Computed values

At the HSE06 hybrid DFT level, fluorite neptunium(IV) oxide(111) surface (12.3-Å-thick slab) shows a highest spin moment of any atom of 2.656 μ_B.
At the r2SCAN+D3(BJ) level, La6IrO12 in R-3 shows a highest spin moment of any atom of 1.396 μ_B.
At the HSE12 level, a vanadium-on-Ti substitution in Sc3Ti2TaN6 in C2/m (sublattice concentration 1/6) (remark: doubtful) shows a highest spin moment of any atom of 1.921 μ_B.
According to HSE06 hybrid DFT, NaMoF6 in Fm-3m has a highest spin moment of any atom of 0.876 μ_B.
According to DFT (PBEsol), the (11-20) surface of CsMnVCl6 in P312 (6.3 Å film) has a highest spin moment of any atom of 4.223 μ_B.
According to HSE06 hybrid DFT, MnSe2O5(001) surface in C2/c (5.1-Å-thick slab) has a highest spin moment of any atom of 4.411 μ_B.
At the DFT-LDA level, Sc12Al4PO23 in P1 shows a highest spin moment of any atom of 0.569 μ_B.
According to rev-vdW-DF2+SOC, BaSrNiF6 in P3m1 has a highest spin moment of any atom of 1.653 μ_B and a largest single-atom μ_orb (magnitude) of 0.150 μ_B.
At the DFT (PBEsol) level, NaNdTiO4 in P4/nmm shows a highest spin moment of any atom of 2.828 μ_B.
Experiment gives PrVO3 (P21/c) an ordered moment of 1.62 μB (single crystal, for Pr, 10 K, single-crystal neutron diffraction). According to HSE06 hybrid DFT, PrVO3 in Pm-3m has a highest spin moment of any atom of 1.935 μ_B.
At the HSE06 hybrid DFT level, a Sn-on-vanadium substitution (Sn_V) in strontium orthovanadate in R-3m (Sn doping level: 12.5%) (remark: doubtful: the cell's symmetry or starting geometry may have kept it from a lower structure) shows a highest spin moment of any atom of 0.669 μ_B.
According to HSE06 hybrid DFT, a Zr-on-Hg substitution (ZrHg) in stannite Cu2HgSnTe4 (sublattice concentration 1/4) (remark: doubtful) has a highest spin moment of any atom of 0.000 μ_B.
At the HSE06+D3 level, nickel phosphorus triselenide in R-3 (remark: not the ground state) shows a highest spin moment of any atom of 1.477 μ_B.
According to r2SCAN meta-GGA, ferric arsenate(100) surface in Pmn21 (11.6-Å-thick slab) (remark: not the ground state) has a highest spin moment of any atom of 4.155 μ_B.
At the r2SCAN meta-GGA level, Ni substituting for Al (6-fold site) in sillimanite (Al2SiO5) in Pnma (1 in 8) shows a highest spin moment of any atom of 2.044 μ_B.
According to r2SCAN meta-GGA, neutral H in an interstitial position (H_i) in silver bismuth tungstate in I-4 (supercell of 24 atoms) (remark: doubtful: differences from other cells or methods may come from unequal k-meshes, smearings or other settings) has a highest spin moment of any atom of 0.424 μ_B.